Computed values

SmK3As2S8 in C2/c / HSE06+D3 (remark: 4f levels left out) / calculated band gap: 2.77 eV; vs measured: band gap = 2.2 eV (UV/vis/NIR spectroscopy)
Cs$_2$Hg$_3$I$_8$ in Cm / SCAN / ΔE$_f$: -0.77 eV per atom
rock salt uranium monoxide / vdW-DF3-opt2 / net magnetic moment μ: 0.95 μB/atom
lutetium manganite in P6$_3$cm / r2SCANh / shear modulus of a randomly oriented polycrystal: 83.6 GPa / polycrystalline elastic modulus E: 218 GPa / isotropic Poisson's ratio: 0.300 / elastic stiffness c11: 248 GPa / elastic stiffness c12: 128 GPa / elastic stiffness c13: 135 GPa
rhodium triarsenide in Im$\bar{3}$ / OFR2 / shear modulus of a randomly oriented polycrystal: 81.7 GPa / polycrystalline elastic modulus E: 204 GPa / isotropic Poisson's ratio: 0.249 / elastic stiffness c11: 255 GPa / elastic stiffness c12: 76.2 GPa / elastic stiffness c13: 76.2 GPa
iron orthogermanate in Fd$\bar{3}$m / r2SCAN+U / calculated band gap: 1.65 eV; vs measured: optical gap = 2.3 eV (spinel, single crystal, approximate, optical absorption edge)
β-ruthenium tetraphosphide, at the r2SCAN geometry / G₀W₀@PBE / calculated band gap: 1.51 eV; vs measured: band gap = 0.64 eV (h, triclinic, powder, 400 to 550 K, thermal gap, twice the resistivity activation energy, resistivity vs temperature)
rhodochrosite (manganese carbonate) in R$\bar{3}$c / PBE+D3 (remark: D3 may have made this false) / elastic stiffness c33: 120 GPa / elastic stiffness c44: 39.4 GPa / elastic stiffness c66: 57.9 GPa; vs measured: C33 = 133 GPa (Brillouin scattering), C44 = 44.5 GPa (Brillouin scattering), C66 = 66 GPa (Brillouin scattering)
stannite-type CZTSe / DFT (PBEsol) (remark: the same as without the splitting, since it is a metal in PBEsol) / highest Γ phonon frequency (with NAC): 223 cm-1
MnI2 in P-3m1 / RPBE / average volume per atom: 45.0 Å3/atom
Tl$_4$Ta$_2$S$_{11}$ in P$\bar{1}$ / vdW-DF3-opt2 / a-axis length: 7.708 angstrom / cell length b: 8.829 angstrom / c lattice constant: 13.294 angstrom / unit cell angle ∠(b, c): 73.12 ° / crystallographic angle β: 88.51 ° / angle between the a and b axes: 86.11 °
monoclinic hafnium oxide in P2$_1$/c / AM05 / average volume per atom: 11.4 Å3/atom; vs measured: volume = 11.53 Å³/atom (diffraction)
Na$_2$Ga$_2$GeS$_6$ in Fdd2 / revTPSS / calculated direct band gap: 2.95 eV; vs measured: band gap = 3.29 eV (orthorhombic)
cubic magnesium germanide / DFT (PBEsol) / bulk modulus: 53 GPa; vs measured: bulk modulus = 54.6 GPa (Voigt average from measured stiffnesses)
Be3Mn4Si3O12S in P-43n / r2SCANh / calculated band gap: 4.43 eV
Na$_2$In$_2$SiS$_6$ in Cc / DFT (PBEsol) / calculated direct band gap: 2.34 eV; vs measured: band gap = 3.27 eV (monoclinic)
jamesonite (Pb$_4$FeSb$_6$S$_{14}$) / r2SCANh / ΔE$_f$: -0.46 eV per atom
TlAsSe2 in P21/c, monoclinic, based on the r²SCAN-rVV10 crystal structure / r2SCAN0 / calculated band gap: 2.20 eV
NaCrSi2O6 in C2/c / PBE+U / average volume per atom: 10.9 Å3/atom; vs measured: volume = 10.46 Å³/atom (diffraction)
scheelite-type calcium molybdate in I4$_1$/a / r2SCAN meta-GGA / static relative permittivity: 10.9; vs measured: static permittivity = 10.79
LaIr$_3$ in R$\bar{3}$m / revPBE+D3 / average volume per atom: 18.1 Å3/atom
orthorhombic calcium stannate / HSE06, corrected for spin-orbit coupling / calculated direct band gap: 4.32 eV
Rb$_4$Ge(P$_2$S$_6$)$_2$ in C2/c / DFT (PBE) / average volume per atom: 30.7 Å3/atom; vs measured: volume = 27.35 Å³/atom (293 K, diffraction)
columbite nickel niobate / BLYP / ΔE$_f$: -2.38 eV per atom